First-principles data

In₂GaAlP₄ (space group Cm, monoclinic), -1.2% biaxial strain in the (100) plane; r²SCAN; unit cell dimension a: 13.45 angstrom; length of lattice vector b: 3.970 angstrom; lattice parameter c: 6.873 angstrom; density: 4.135 g/cm^3; average nearest-neighbor distance: 2.401 angstrom; shortest In nearest-neighbour distance: 2.491 angstrom
BeZnSeTe (space group P3m1, trigonal); HSE06; theoretical energy gap: 2.30 eV
SrZn2 (space group Imma), on the lattice of SrAl2; PBEsol; N(E) within ~0.4 eV of E_F: 0.655 states/eV per atom; direction-averaged ρλ: 20.32 10⁻¹⁶ Ω m²
SrIrRhB₂ (space group I-4m2, tetragonal); MACE-MPA-0 (machine-learned potential); C44: 18.92 GPa; ν (Hill average): 0.288; polycrystalline longitudinal elastic wave velocity v_l: 4.443 km/s; isotropic aggregate V_S: 2.426 km/s; Debye temperature derived from elastic moduli: 315.6 K
CaPd₂As₄ (space group I4/mmm, tetragonal); PET-MAD-S 1.6 (machine-learned potential); atomic volume: 22.6 Å³ per atom
Zr5Ta (space group P-62m), on the lattice of Ti5Ta; r²SCAN (remark: doubtful); N(E) within ~0.2 eV of E_F: 1.093 states/eV per atom
Cl (elemental chlorine) (space group P2₁/c, monoclinic); LDA; minimum optical phonon frequency ω_min at the Γ point (imaginary modes negative): 50.49 cm^-1
hcp elemental ruthenium; LDA; atomic volume: 13.1 Å³ per atom [measured: volume 13.55 Å³/atom (diffraction)]
Nb₂W₂O₁₁ (space group R-3m, rhombohedral); MACE-MPA-0+D3(BJ) (machine-learned potential); C11: 121.3 GPa; C12: 66.52 GPa; C13: 25.37 GPa; C33: 36.88 GPa; C44: 3.36 GPa
SnP₃ (tin triphosphide) (space group Pmm2, orthorhombic); LDA; ΔH_f: 0.07 eV/atom
TaNbV (space group Imma, orthorhombic); PET-OMAD-S (machine-learned potential); bulk modulus B: 172 GPa
ScNiC₂ (space group Amm2, orthorhombic); PBEsol; ν (Hill average): 0.262; polycrystalline longitudinal elastic wave velocity v_l: 7.992 km/s; isotropic aggregate V_S: 4.537 km/s; Debye temperature derived from elastic moduli: 689.4 K